Hf₂TaC₃ (space group No. 164) by revPBE → D(E) averaged from about 0.2 eV below to about 0.2 eV above EF 0.225 states/eV per atom
Tl2TeI6 (space group Fm-3m) by DFT (PBEsol) → V/N 39.6 A^3/atom [measured: Tl2TeI6 (P21/c): volume = 40.12 Å³/atom (diffraction)]
trigonal Se (space group P3221), at 2 GPa by PET-MAD-S 1.6+D3(BJ) (machine-learned potential) (remark: without LO-TO splitting) → highest Γ-point phonon frequency 210 1/cm [measured: Se (P3221) at ambient pressure: highest zone-centre phonon = 237 cm⁻¹ (Raman-active A1 mode)]
MoSSe (space group No. 8), biaxial ε∥ = -1.2%, (100) plane by PBE+D3(BJ) → V/N 18.2 A^3/atom
GaN (gallium nitride), -1% [11̄00] uniaxial strain by DFT (PBE) → lowest zone-centre optic mode frequency (negative when imaginary) 136.2 1/cm, mean electronic dielectric constant ε∞ 5.973, mean long-wavelength refractive index 2.444 [measured: unstrained GaN (P63mc): electronic permittivity = 5.5, refractive index = 2.5 (298 K)]
Fe₂HfTiO₆ (space group No. 146), at p = 1.5 GPa by DFT (LDA) → cell parameter a 4.822 Å, unit-cell parameter c 14.07 Å, ρ 7.631 g/cm^3, mean nearest-neighbor separation 1.927 Å, shortest Hf nearest-neighbour distance 2.005 Å, d_max from Hf to its first coordination shell 2.116 Å
ZrTiSi₂ (space group No. 31), (001) plane strained biaxially by -4.5%, remaining dimensions unchanged by revPBE → theoretical band gap Eg 0.00 eV
ZrTiN₂ (space group No. 123), -0.5% [001] uniaxial strain by DFT (PBE) → average strain perpendicular to the loading direction 0.105 %
Hf3Al3C5 (space group P63/mmc), +2% biaxial strain in the (10-10) plane, other dimensions held by SevenNet-l3i5 (machine-learned potential) → strain energy Es 12.99 meV atom⁻¹, half-trace of the in-plane stress tensor (compression negative) 8.298 GPa
CdHgSeTe (space group No. 25) by DFT (PBE) → lowest zone-centre optic mode frequency (negative when imaginary) 23.32 1/cm
InCu₂ (space group No. 164) by DFT (PBEsol) → D(E) averaged from about 0.2 eV below to about 0.2 eV above EF 0.293 states/eV per atom, average Fermi velocity 10.14 10⁵ m/s
Mn₄Ni₃Pd (space group No. 229), biaxial ε∥ = +3%, (111) plane by DFT (PBE) → magnetic moment per atom 0.00 μ_B/atom